DFT results

DFT-PBEsol run on tetragonal HfZr2N3 (I4/mmm) finished: second-order elastic constant C33 = 600.3 GPa, second-order elastic constant C44 = 123.7 GPa, free-carrier plasma energy averaged over all directions = 8.021 eV, in-plane Drude plasma frequency = 8.595 eV, unscreened plasma frequency along c = 6.727 eV, ρ0λ averaged over transport directions = 7.448 10⁻¹⁶ Ω m²
DFT (r2SCAN) run on ε-ZrH2 finished: room-temperature resistivity = 15 micro-ohm cm
PET-OMAD-S+D3(BJ) (machine-learned potential) run on cubic ordered BeTe0.75Se0.25 (P-43m) finished: V/N = 20 Å3/atom
DFT-PBE run on cubic Laves phase ZrMo2, -2.4% biaxial strain in the (001) plane finished: DOS within ~0.2 eV of EF = 0.561 states/eV per atom, total energy per atom referenced to zero strain = 16.01 meV atom⁻¹, average in-plane stress (tensile positive) = -5.867 GPa
GLLB-SC run on tetragonal Ga2AlN3 (I-4m2) finished: computed band gap Eg = 4.0 eV [measured: Ga2AlN3 (alloy, P63mc): band gap 4.09 eV (film, photoluminescence peak)]
mBJ run on rhombohedral NaNCO (R3m), +1.5% biaxial strain in the (0001) plane, other dimensions held finished: CBM effective mass = 0.71 mₑ
SevenNet-l3i5 (machine-learned potential) run on cubic NiWMoAl (F-43m) finished: lowest zone-center optical phonon frequency (negative if imaginary) = 69.69 1/cm
RPBE run on alpha-GeTe finished: computed minimum direct band gap = 0.869 eV
DFT-PBEsol run on tetragonal ordered Mg0.75Zn0.25O (P4/mmm), -2.4% biaxial strain in the (001) plane finished: second-order elastic constant C33 = 255.0 GPa, second-order elastic constant C44 = 123.2 GPa, total energy per atom referenced to zero strain = 12.09 meV atom⁻¹, average in-plane stress (tensile positive) = -8.584 GPa, Hill-averaged Poisson ratio = 0.236, longitudinal wave speed cL in a polycrystal = 8.669 km/s
DFT-PBEsol run on rhombohedral NbMo2B6 (R-3m) finished: bulk elastic modulus = 308 GPa
DFT-PBEsol run on α-MgH2, +1% uniaxial strain along [110] (remark: doubtful) finished: uniaxial stress (+ tensile, − compressive) = 0.945 GPa
DFT-PBEsol run on B2 ScRu (remark: without LO-TO splitting) finished: ω_max(Γ) = 221 1/cm